Computed values

| crystal | symmetry | case | lab value | functional | remark | average volume per atom [Å³/atom] |
|---|---|---|---|---|---|---|
| Mn2P2S3Se3 | #8 | - | - | rev-vdW-DF2 | - | 21.6 |
| Fe5W3 | #229 | - | - | EAM (force field) | - | 13.0 |
| AlCNi3 | #221 | -0.75% isotropic strain within the (001) plane | - | DFT-LDA | - | 10.0 |
| LaMnZn2 | #123 | spin polarization neglected | - | DFT (PBE) | - | 18.2 |
| Fe (iron) | #225 | - | Fe (Im-3m): volume = 11.76 Å³/atom (298 K, diffraction) | DFT (PBE) | doubtful | 10.3 |
| CdZnO2 | #8 | - | - | DFT (PBE) | - | 14.6 |
| MgZn4S4Se | R3m | +1.5% biaxial strain in the (10-10) plane | - | DFT (PBEsol) | - | 20.8 |
| TaNb2C3 | #164 | - | - | MACE-MPA-0 (machine-learned potential) | - | 11.4 |
| GeSiO4 | #5 | +0.8% isotropic strain within the (001) plane | - | MACE-MPA-0 (machine-learned potential) | - | 16.8 |
| hexagonal boron nitride | - | +2.4% isotropic strain within the (0001) plane | unstrained BN (P63/mmc): volume = 9.04 Å³/atom (diffraction) | rVV10 | - | 9.6 |
| NiCdO4 | #38 | 5 GPa | - | vdW-DF-C09 | - | 10.1 |
| Mg3B2O6 | #58 | - | volume = 9.29 Å³/atom (diffraction) | PET-MAD-S 1.6 (machine-learned potential) | - | 9.3 |
| SiC (silicon carbide) | #186 | +1% isotropic strain within the (0001) plane | unstrained SiC (R3m): volume = 10.35 Å³/atom (diffraction) | PET-OMat-S (machine-learned potential) | - | 10.7 |
| CsBiF4 | #166 | 3 GPa | - | CHGNet 0.3.0 (machine-learned potential) | - | 19.1 |
| Cu2SnBi | #187 | - | - | MACE-MPA-0 (machine-learned potential) | - | 20.6 |
| CsCaIBr2 | #123 | - | - | DFT (PBE) | - | 41.7 |